First-principles data

DFT (PBEsol) run on CsLuO2 (P63/mmc) finished: average volume per atom = 17.2 A^3/atom
vdW-DF-cx run on rock-salt ZnO (Fm-3m), -1.5% uniaxial strain along [111] finished: average volume per atom = 9.8 A^3/atom; vs experiment: unstrained ZnO (P63mc): volume = 11.90 Å³/atom (293 K, diffraction)
DFT (PBEsol) run on Ca4Zn (I4/mmm) finished: average volume per atom = 33.5 A^3/atom
SG4 run on Pb3SrNb2O9 (P-3m1) finished: average volume per atom = 15.6 A^3/atom
r²SCAN-L run on TiMo2Si2C5 (P3m1) finished: average volume per atom = 11.9 A^3/atom
HISS run on ordered Ta0.5Nb0.5As1.25P0.75 (P1) finished: average volume per atom = 16.9 A^3/atom
BLYP run on TaIrSi (F-43m), biaxially strained by -1.5% in the (001) plane finished: average volume per atom = 18.0 A^3/atom; vs experiment: unstrained TaIrSi (Pnma): volume = 14.64 Å³/atom (diffraction)
DFT (r2SCAN) run on IrAl (Pm) finished: average volume per atom = 14.2 A^3/atom
BLYP run on Pb2CdSn3Se6 (C2/m) finished: average volume per atom = 31.4 A^3/atom
BKS (force field) run on β-cristobalite silicon dioxide (I-42d), uniaxial strain ∥ [110]: -1% finished: average volume per atom = 16.7 A^3/atom; vs experiment: unstrained SiO2 (P3121): volume = 12.58 Å³/atom (diffraction)
DFT (PBEsol) run on rock-salt BaTe (Fm-3m), at 0.5 GPa finished: average volume per atom = 41.4 A^3/atom; vs experiment: BaTe (Fm-3m) at ambient pressure: volume = 42.62 Å³/atom (diffraction)
DFT (r2SCAN) run on ordered Hf0.5Ti0.5PdCuAl (P-4m2) finished: average volume per atom = 14.9 A^3/atom